crystal	symmetry	case	theory	remark	result	measured
B2 ScRu	Pm-3m	-	DFT-r2SCAN	-	DOS within ~0.4 eV of E_F 0.877 states/eV per atom; arithmetic mean of the Voigt and Reuss shear moduli 58.47 GPa; modulus of elasticity (Hill average) 155.5 GPa; C11 264.6 GPa; C12 95.64 GPa; C44 45.53 GPa	Young's modulus = 155 GPa (B2)
cubic cesium rubidium arsenide CsRb2As	Fm-3m, No. 225	-	PBEsol+D3	-	computed energy band gap 0.8 eV	-
monoclinic rubidium potassium thallium iodide Rb2KTlI4	P2/m, No. 10	under uniaxial strain of -2.4% in the [100] direction	DD-r²SCANH	-	computed energy band gap 5.5 eV	-
trigonal BaPbSO6	P312, No. 149	-	DFT-r2SCAN	-	computed energy band gap 1.9 eV	-
L12 Ni3Si	-	shear strain of +2.25% between the [110] and [001] directions	WC	-	lowest zone-centre optic mode frequency (negative when imaginary) 203.7 cm⁻¹	-
TiHfCN	Pmm2	-	DFT-PBEsol	without LO-TO splitting	highest Γ-point phonon frequency 553 cm⁻¹	-
cubic Ta-Pt-Al compound TaPtAl	F-43m, No. 216	-	DFT (LDA)	-	CBM effective mass 0.13 m0	-
tetragonal AgIn3P2Te2	P-4m2, No. 115	-	DFT (LDA)	-	B_0 59 GPa	-
tetragonal Mg-Zr-Ru-Cu compound MgZrRuCu	P4mm, No. 99	-	DFT-r2SCAN	-	mean atomic volume 17 A^3/atom	-
cubic Mg-Ti-Ru-Ir compound MgTiRuIr	F-43m, No. 216	(111) biaxial strain, ε_∥ = +2%, ε_⊥ = 0	DFT (LDA)	-	DOS within ~0.2 eV of E_F 0.737 states/eV per atom; mean carrier speed at the Fermi energy 4.284 10⁵ m/s	-
InAl5As6	P3m1	-	DFT-HSE06	-	computed minimum direct band gap 1.876 eV	-
tetragonal gold zinc germanide Au4ZnGe2	P4/mmm, No. 123	keeping the Rh4ZnGe2 lattice	DFT-PBEsol	-	DOS within ~0.2 eV of E_F 0.272 states/eV per atom	-
monoclinic potassium lead selenide K2Pb2Se3	C2/m, No. 12	-	BLYP	-	mean atomic volume 41 A^3/atom	-
rhombohedral calcium scandium zirconium oxide CaSc2ZrO6	R3, No. 146	under 7.5 GPa pressure	r²SCAN+D3(BJ)	without LO-TO splitting	highest Γ-point phonon frequency 705 cm⁻¹	-
AlGaTe3	Cc	-2% biaxial strain in the (100) plane	DFT-PBEsol	-	mean atomic volume 30 A^3/atom	-
monoclinic P2Se	P2_1/m, No. 11	-	r²SCAN+D3(BJ)	-	enthalpy of formation 0.0 eV/atom	-
Hf3ZrGe4Sb4	I4mm	at 2 GPa	r²SCAN+SOC	-	DOS within ~0.4 eV of E_F 0.322 states/eV per atom	-
monoclinic Zr4CO3	P2/m, No. 10	-	DFT-r2SCAN	-	λ_e-ph 0.462; 300 K electron mean free path 5.005 nm	-
tetragonal CdIn2SiP4	I-42m, No. 121	-	DFT-HSE06	-	mean atomic volume 23 A^3/atom	-
monoclinic Ta-Nb-Ru-Pt compound Ta2NbRu6Pt3	C2/m, No. 12	under 4 GPa pressure	DFT-r2SCAN	-	mean atomic volume 15 A^3/atom	-
monoclinic Y10PN	P2/m, No. 10	(001) biaxial strain, ε_∥ = +3%, ε_⊥ = 0	DFT-r2SCAN	-	DOS within ~0.4 eV of E_F 1.286 states/eV per atom; ΔE vs. the undeformed cell 20.24 meV atom⁻¹; half-trace of the in-plane stress tensor (compression negative) 3.362 GPa	-
rhombohedral tin indium nitride Sn2InN	R3m, No. 160	-	DFT (LDA)	doubtful: it includes the strain energy of another functional's geometry	enthalpy of formation 0.1 eV/atom	-
orthorhombic Ga2Al2N3As	Pmm2, No. 25	-	r²SCAN+SOC	-	DOS within ~0.2 eV of E_F 0.080 states/eV per atom	-
Cd2HgZn3Te6	P3m1	-	DFT-r2SCAN	-	mean atomic volume 32 A^3/atom	-
rhombohedral Bi4S3SeTe2	R3m, No. 160	-	HSE06+D3(BJ)	-	CBM effective mass 0.98 m0	-
chalcopyrite CuAlS2	-	ε = +3% along [001], all other strain components zero	DFT-PBEsol	without LO-TO splitting	highest Γ-point phonon frequency 422 cm⁻¹	unstrained CuAlS2 (I-42d): highest zone-centre phonon = 446 cm⁻¹ (single crystal, 300 K, Raman scattering)
orthorhombic Mo-Pt-Cu compound Mo2PtCu	Pmm2, No. 25	-	DFT-r2SCAN	-	mass density 12.94 g/cc; average nearest-neighbor distance 2.665 angstrom; a 2.689 angstrom; b-axis lattice constant 4.408 angstrom; lattice constant c 4.877 angstrom; ⟨d⟩ from the Cu site to its 12 NNs 2.729 angstrom	-
ScPtNiGa	P-6m2	-	DFT-r2SCAN	-	enthalpy of formation -0.9 eV/atom	-
rhombohedral SnGe3SSe3	R3m, No. 160	-	DFT (LDA)	-	mean atomic volume 22 A^3/atom	-
rhombohedral lithium scandium niobium oxide LiSc2NbO6	R3, No. 146	ε_biax = +3% in the (0001) plane	DFT-PBEsol	-	mean atomic volume 12 A^3/atom	-
rhombohedral Nb-Ni-Al compound Nb2NiAl3	R-3m, No. 166	-	DFT-PBEsol	-	mean atomic volume 15 A^3/atom	-
rhombohedral sodium scandium bismuth oxide NaSc2BiO6	R3, No. 146	under 4 GPa pressure	DFT-PBEsol	-	mean atomic volume 12 A^3/atom	-